DFT results

Task: estimate the r²SCAN result for Hf3PtN in P4/nmm.
Answer: magnetic moment 0.00 μB/atom

Experimentally, CoO (fcc, Fm-3m) has a density of 6.45 g/cm³.
Q: What does r2SCAN+U give for cobalt(II) oxide (CoO) in P42/mmc?
A: The ρ is 5.33 g/cm3 and the ΔE vs. competing phases is 206 meV/atom.

Q: What does r²SCAN give for MnCrS2 in Pmma?
A: The ρ is 4.23 g/cm3, the ΔE vs. competing phases is 68 meV/atom and the cohesive energy per atom is 4.11 eV per atom.

When PbGeO3 (P2/c) is measured, the volume is 15.95 Å³/atom (diffraction).
Q: What does r²SCAN give for lead metagermanate (PbGeO3) in R-3?
A: The mean atomic volume is 16.1 Å^3/atom.

Q: What does GW (G₀W₀@r2SCAN) give for KBa2Al2F11 in I4/mmm?
A: The theoretical band gap Eg is 12.06 eV.

Q: What does r²SCAN give for sodium silanide (NaSiH3) in Pnma?
A: The mean atomic volume is 12.7 Å^3/atom.

Task: estimate the r2SCAN+rVV10 result for Sr2CoRuO6 in C2/m.
Answer: highest magnetic moment on any atom 2.83 μ_B, saturation magnetization 0.00 T and magnetic energy difference ΔE = E_other − EFM (lowest-energy other order) -73 meV per magnetic atom

Task: estimate the r²SCAN result for Tl2MnFeS4 in C2.
Answer: ρ 5.40 g/cm3, ΔE vs. competing phases 36 meV/atom and cohesive energy per atom 3.61 eV per atom

Task: estimate the r²SCAN result for SrLa2Nb2O9 in R32.
Answer: magnetic moment 0.00 μB/atom

Experimentally, CuTi2S4 (Fd-3m) has a volume of 17.89 Å³/atom (293 K, diffraction).
Task: estimate the LDA result for spinel CuTi2S4 in Fd-3m.
Answer: mean atomic volume 16.7 Å^3/atom

Task: estimate the GGA-PBE result for ThNbN3 in Pnma.
Answer: E_f -1.33 eV per atom

Task: estimate the GGA-PBE result for Li3MnF5 in Cc.
Answer: E_f -2.69 eV per atom